Simulation summary

[PBEsol] O2Si (#9), at p = 4 GPa: longest distance from O to its first shell of neighbours = 1.629 Å, change in volume = -15.35 %
[LDA] Ga2NSb (P3m1) (remark: doubtful: it includes the strain energy of another functional's geometry): energy of formation = -0.14 eV per atom
[PBE] O2TeY2 (#139), under biaxial strain of +1% in the (001) plane: mean electron mass = 1.84 electron masses
[PBEsol] B2 RuTi: density = 8.764 g/cm³, mean distance to the nearest neighbour = 2.637 Å, lattice constant a = 3.045 Å, mean distance from the Ti site to its 8 nearest neighbours = 2.637 Å [experiment: a = 3.06 Å]